* VP4O12 (C2/m): r2SCAN+U electron density-of-states effective mass 15 m_0, 300 K effective density of conduction-band states N_C 1.4e+21 per cm³, spacing of the two lowest conduction bands in the spin channel of the CBM 0.00 eV, spin splitting between the conduction band edges 0.81 eV, m_h 6.6 m_0, hole DOS mass m_dh 8.0 m_0
* C₂H₆N₃O₄PS (Cc, no. 9): r2SCAN+rVV10 volume 10.4 Å^3/atom [measured: volume = 10.65 Å³/atom (120 K, diffraction)]
* Ce₃FeSe₈Tl₃ (R-3m, no. 166): r2SCAN+rVV10 Bader volume averaged over Tl sites 31.8 Å^3, Bader volume averaged over Ce sites 20.7 Å^3, Bader volume averaged over Fe sites 12.1 Å^3, Bader volume averaged over Se sites 34.7 Å^3
* EuNiPH (P4/nmm): r2SCAN meta-GGA formation energy -0.91 eV per atom